DFT results

Q: What does v2-sregTM give for Ag2Cu2TiS4 (silver copper titanium sulfide) [No. 121]?
A: The electron effective mass m* is 0.93 m_e.

Q: What does rVV10 give for W2MnS4Se2 [No. 156] (remark: not the ground state)?
A: The formation energy is -0.68 eV per atom.

Q: What does MACE-MPA-0 (machine-learned potential) give for RbKZnO2 [I4mm]?
A: The wavenumber of the lowest-lying optical phonon at the Brillouin zone centre (negative if imaginary) is 67.10 cm-1.

Q: What does r2SCAN give for Nb2AlSb3 (niobium aluminum antimonide) [No. 115]?
A: The formation energy is -0.33 eV per atom.

Q: What does PBEsol give for K2NaLiZn2Se4 [No. 21]?
A: The ε_s is 13.7.

Task: estimate the HSE06 result for intermetallic ZrAuCuSn [No. 216].
Answer: theoretical E_gap 0.00 eV

Q: What does PBEsol give for Sn4GeSi3 [R3m]?
A: The wavenumber of the lowest-lying optical phonon at the Brillouin zone centre (negative if imaginary) is 26.94 cm-1.

Task: estimate the PBEsol+D3 result for BeO [P42/mnm].
Answer: mean atomic volume 7.2 Å³ per atom
In experiments on BeO (P42/mnm), the volume is 6.97 Å³/atom (diffraction).

Task: estimate the PET-MAD-S 1.6 (machine-learned potential) result for SrZn3Si (strontium zinc silicide) [No. 107].
Answer: formation energy -0.35 eV per atom

Task: estimate the PBEsol result for NbCu5 [F-43m] (on the lattice of ZrCu5) (remark: doubtful).
Answer: electron-phonon resistivity at 300 K 80.9 micro-ohm cm

Q: What does PBEsol give for Ca2Cu4SeS3 [No. 8] (remark: doubtful)?
A: The orientationally averaged electronic relative permittivity ε_r,∞ is 9.080 and the directionally averaged long-wavelength refractive index is 3.013.

Task: estimate the r2SCAN result for CuInAl3GaS8 [No. 160].
Answer: theoretical minimum direct energy gap 1.088 eV